Computed values

formula, space group, system, expt., method, remark, result
tetragonal TaNbP2O10, "P4mm, no. 99", "neutral tantalum-on-phosphorus antisite defect, supercell of 28 atoms", -, PBE, -, mean outward shift of the defect site's first shell of neighbours 0.282 Å; largest shift of a host atom 0.330 Å
GeS2, -, "neutral germanium-on-sulfur antisite defect in a sheet, in the sulfur-rich limit, using a cell of 36 atoms", -, PBE, -, formation energy 1.53 eV
trigonal Zn2SeTe (11-20), "P3m1, no. 156", slab thickness = 4.2 Å, -, r2SCAN, -, mean distance to the nearest neighbour 2.424 Å; distance between the film's outermost nuclei 2.759 Å; shortest distance between two atoms 2.373 Å
cubic Hf4CN3, "Pm-3m, no. 221", -, -, LDA, -, density of states within about 0.4 eV of the Fermi level 0.251 states/eV per atom; energy of mixing from HfN and HfC in the Fm-3m structure -44.66 meV/atom
tetragonal lead hafnium titanium oxide (Pb2HfTiO6), "P4mm, no. 99", -, -, PBE, -, lattice constant a 5.678 Å; lattice constant c 4.353 Å
orthorhombic Nb-Pt compound NbPt2 (010), "Immm, no. 71", slab thickness = 8.0 Å, -, PBEsol, doubtful: it includes the strain energy of another functional's geometry, surface energy 3.18 J/m²
tetragonal scandium indium aluminum nitride (ScInAl2N4), "I-4, no. 82", "lead substitutional on indium, -1% biaxial strain in the (001) plane, 1/4 doping", -, PBE, doubtful: it includes the strain energy of another functional's geometry, substitution energy 2.40 eV
rhombohedral BiSbTe3, "R3m, no. 160", "freestanding sheet, 2-layer slab", -, PBEsol+D3(BJ), -, calculated band gap 0.41 eV
zinc-blende ZnS, F-43m, "(110) surface, 15.4 Å film", "ionisation energy 7.5 eV ((110) face, photoemission)", PBE, -, ionization energy 6.08 eV
monoclinic sodium lithium yttrium selenide (NaLiY2Se4), "C2/m, no. 12", "neutral missing lithium atom, supercell of 32 atoms", -, AM05, -, calculated widest gap near the Fermi level 1.734 eV; calculated gap between filled and empty levels 0.000 eV
HfTaNbN3, Cm, -, -, PBE, -, mean distance from Hf to its 6 nearest neighbours 2.247 Å
orthorhombic strontium chloride (SrCl2), "Pnnm, no. 58", "(100) surface plane, slab thickness = 16.5 Å", -, r²SCAN+D3(BJ)-ATM, -, surface energy 0.36 J/m²